r2SCAN run on cubic IrPt (Pm-3m) (remark: without LO-TO splitting) finished: highest-frequency Γ mode without LO–TO splitting = 136 cm⁻¹
DSH run on rhombohedral B4PAsSb2 (R3m), +1% uniaxial strain along [11-20] finished: calculated minimum direct band gap = 1.866 eV
PBEsol run on orthorhombic ordered Ta0.5Nb0.5As0.25P0.75 (Pmm2) finished: elastic Debye temperature θD = 462.9 K
HSE06 run on hexagonal CdSnSSe (P-6m2), on the lattice of CdPbSSe (remark: without LO-TO splitting) finished: highest-frequency Γ mode without LO–TO splitting = 224 cm⁻¹
LDA run on rhombohedral ordered AlP0.5Sb0.5 (R3m), -1.2% biaxial strain in the (0001) plane finished: ΔE vs. the undeformed cell = 3.385 meV atom⁻¹, mean biaxial stress (tension positive) = -1.827 GPa
PBEsol on HSE06 bands + spin-orbit coupling run on rhombohedral ordered AlAs0.5Sb0.5 (R3m) finished: 300 K ab-plane hole mobility μh = 900.5 cm² V⁻¹ s⁻¹, 300 K hole mobility along the crystallographic c axis = 140.6 cm² V⁻¹ s⁻¹, μp (∥ stress, 300 K) = 140.6 cm² V⁻¹ s⁻¹, mean hole mobility transverse to the applied stress at room temperature = 900.5 cm² V⁻¹ s⁻¹
r²SCAN+SOC run on tetragonal TaSi2 (P4/nmm), on the lattice of TaGe2 finished: average DOS within approximately ±0.2 eV of the Fermi level = 0.398 states/eV per atom
PBEsol run on NbAs2 (C2/m), -1.5% biaxial strain in the (100) plane finished: frequency of the lowest Γ-point optical mode (negative values denote imaginary frequencies) = 131.2 cm⁻¹
optPBE-vdW run on trigonal MgZn5S4Se2 (P3m1) (remark: without LO-TO splitting) finished: highest-frequency Γ mode without LO–TO splitting = 380 cm⁻¹
PBEsol run on trigonal RbAu3Se2 (P-3m1) finished: calculated minimum direct band gap = 1.562 eV
PBEsol run on tetragonal CuO (P4_2/mmc) finished: bulk elastic modulus = 167 GPa
r2SCAN run on monoclinic AuInTe4 (C2/m), -3% biaxial strain in the (001) plane finished: average DOS within approximately ±0.2 eV of the Fermi level = 0.378 states/eV per atom, ΔE vs. the undeformed cell = 10.77 meV atom⁻¹, mean biaxial stress (tension positive) = -1.641 GPa
PET-OMat-S (machine-learned potential) run on tetragonal Hf3Zn2In (P4/mmm) (remark: without LO-TO splitting) finished: highest-frequency Γ mode without LO–TO splitting = 177 cm⁻¹
HSE06 run on tetragonal Ti3NbPd2 (P4/mmm) finished: mean atomic volume = 16 A^3/atom
HSE06 run on Cs2CdS2 (Ibam), -0.8% biaxial strain in the (010) plane finished: calculated minimum direct band gap = 3.408 eV
GFN1-xTB (tight binding) run on Ti4WC4 (I4/m) finished: bulk elastic modulus = 255 GPa
BLYP run on hcp Ag finished: mean atomic volume = 19 A^3/atom [experiment: volume = 17.81 Å³/atom (diffraction)]
r2SCAN run on hexagonal V2GaC (P6_3/mmc), +3% biaxial strain in the (0001) plane finished: out-of-plane strain normal to (0001) = -2.342 %
SevenNet-l3i5 (machine-learned potential) run on trigonal TiWTaC3 (P3m1) finished: frequency of the lowest Γ-point optical mode (negative values denote imaginary frequencies) = 80.90 cm⁻¹
HSE06 run on orthorhombic LiAgS (Cmme) finished: lattice parameter along the a axis = 6.012 Å, unit cell dimension b = 6.459 Å, unit-cell parameter c = 5.972 Å, D_calc = 4.207 g/cm3, average nearest-neighbor distance = 2.421 Å
HSE12 run on tetragonal PdPt7Si4 (I-42m) finished: average DOS within approximately ±0.4 eV of the Fermi level = 0.195 states/eV per atom
PBEsol run on rhombohedral Zr3C2 (R-3m), on the lattice of Ta3C2 finished: resistivity ρ at 300 K = 18 μΩ-cm
PBEsol run on tetragonal RbF2 (I4/mmm) finished: mean atomic volume = 19 A^3/atom
PET-OMAD-S (machine-learned potential) run on tetragonal SrTiPt2Ga (I-4m2) finished: frequency of the lowest Γ-point optical mode (negative values denote imaginary frequencies) = 93.40 cm⁻¹